First-principles data

| Formula | Symmetry | Case | Functional | Remark | Result | experiment |
|---|---|---|---|---|---|---|
| LiZnBeAlSe4 | Pc | - | r2SCAN+rVV10 | - | minimum interband spacing to the next-higher band over near-edge electron states 0.46 eV; effective electron mass mn* in the direction of lowest mass 0.19 m_0; maximum directional electron effective mass 0.32 m_0; energy of the lowest opposite-spin conduction state above the conduction band minimum 0.00 eV; splitting between the lowest and next conduction bands at the conduction band minimum 0.59 eV; minimum splitting between the top two valence bands near the VBM 0.01 eV | - |
| W₁₅Sn₂Bi₃ | P4/mmm, No. 123 | - | r2SCAN+rVV10 | - | surface energy weighted by Wulff facet area fractions 0.81 J/m^2; percentage of total facet area from the dominant form in the equilibrium morphology 79 %; degree of flatness of the equilibrium particle shape 7.16; Wulff shape elongation 1; Wulff shape sphericity Ψ 0.52; nanoparticle formation energy (size 5 nm) 0.303 eV/atom | - |
| HfTaB₂C | R3m, No. 160 | - | r2SCAN meta-GGA | - | average volume per atom 10.4 Å3/atom | - |
| ThNi5 | P6/mmm | (20-21) surface | r2SCAN meta-GGA | - | surface energy σ 2.12 J/m^2 | - |
| ScHf₃TiMoN₆ | C2, No. 5 | - | r2SCAN meta-GGA | - | shear modulus 144 GPa; elastic modulus (E) 365 GPa | - |
| CsCl-type FeCo | - | - | r2SCAN meta-GGA | - | average volume per atom 11.4 Å3/atom | volume = 11.66 Å³/atom (diffraction) |
| silver metagermanate | Cmc2₁, No. 36 | - | r2SCAN meta-GGA | - | net magnetic moment μ 0.00 μ_B/atom | - |
| YB3O6 | Pbcn | - | r2SCAN+rVV10 | - | average volume per atom 9.6 Å3/atom | - |
| ordered CaTe₀.₅Se₀.₅ | Pmmn, No. 59 | (1 0 1)-oriented surface | r2SCAN+rVV10 | - | surface energy σ 0.64 J/m^2 | - |
| Ag₃₂SbO₁₆N₁₅S₈ | P1, No. 1 | - | r2SCAN meta-GGA | - | theoretical electronic band gap Eg with SOC included 1.01 eV | - |
| NiPt₂Zn | P4/mmm, No. 123 | - | r2SCAN meta-GGA | - | average volume per atom 13.6 Å3/atom | - |
| silicon carbide | R3m, No. 160 | - | r2SCAN meta-GGA | - | formation enthalpy -0.30 eV/atom | SiC (phase not stated): formation enthalpy = -65.3 kJ/mol (298 K, marked uncertain) |
| Li8PbHg4Sn3Te16 | P-4 | - | r2SCAN+rVV10 | - | formation enthalpy -0.53 eV/atom | - |
| Ba₂RuO₆ | Fm3̄m, No. 225 | - | r2SCAN meta-GGA | - | formation enthalpy -1.81 eV/atom | - |
| TiV₄MnRu₂ | P4/mmm, No. 123 | (1 1 0)-oriented surface | r2SCAN meta-GGA | - | work function φ 4.54 eV | - |
| Ti9Mo6N14 | P63/mcm | - | r2SCAN meta-GGA | - | bulk modulus B 310 GPa | - |
| Tl₂Ta₄O₁₁ | C222₁, No. 20 | - | r2SCAN meta-GGA | - | net magnetic moment μ 0.00 μ_B/atom | - |
| Ti₁₆Ge₈O₄₇Te | P1, No. 1 | gap: HSE06, wavelength: 589, thickness: 500 | r2SCAN with independent particles and HSE06's gap, at long wavelengths | - | independent-particle refractive index in the long-wavelength limit 1.73; static birefringence Δn (IPA) 0.035 | - |
| Nd₃BeAlSe₃S₄ | P6₃mc, No. 186 | - | DD-r2SCANH | 4f levels left out | theoretical electronic band gap 3.71 eV | - |
| LuAg₄Sc₃S₈ | R3m, No. 160 | - | HSE06 hybrid DFT | - | theoretical electronic band gap Eg with SOC included 2.24 eV | - |
| BaSrLaIn₅As₆ | P3m1, No. 156 | - | r2SCAN+rVV10 | - | average volume per atom 29.0 Å3/atom | - |
| SnMo₂O₈ | P3̄m1, No. 164 | - | evGW0 | - | theoretical electronic band gap 6.47 eV | - |
| TeSeO4 | Pmc21 | (210) surface | r2SCAN meta-GGA | - | surface energy σ 0.39 J/m^2 | - |
| CsGaSe2-mC64 | C2/c | - | r2SCAN+rVV10 | - | shear modulus 13 GPa; elastic modulus (E) 34 GPa | - |